Computed values

With PET-OMAD-S (machine-learned potential), we obtain for In2NP [No. 156] a volume of 20.1 Å³/atom.
Calculations on TaNbCo2Si2 [P-4m2] (+0.75% biaxial strain in the (001) plane) with r2SCAN+rVV10 yield a volume of 14.7 Å³/atom.
Calculations on wurtz-stannite Ag2ZnSiS4 (-1% biaxial strain in the (001) plane) with r2SCAN yield a volume of 20.5 Å³/atom.
With r2SCAN, we obtain for MoB3 [R-3m] a volume of 9.2 Å³/atom.
With HISS, we obtain for NiSi [Immm] (remark: doubtful: it relaxed to a cell whose proportions differ from the given one's by over 8%) a volume of 11.7 Å³/atom. Measurements on NiSi (Pnma) find a volume of 12.10 Å³/atom (diffraction).
With r2SCAN+D3(BJ), we obtain for ordered AlTeCl0.5Br0.5 [No. 8] a volume of 32.2 Å³/atom.
With PET-OMat-S (machine-learned potential), we obtain for chalcopyrite ZnSiN2 (+2% biaxial strain in the (110) plane) a volume of 10.8 Å³/atom.
Calculations on ordered Cd0.5Hg0.25Zn0.25S [No. 156] with BLYP yield a volume of 26.5 Å³/atom.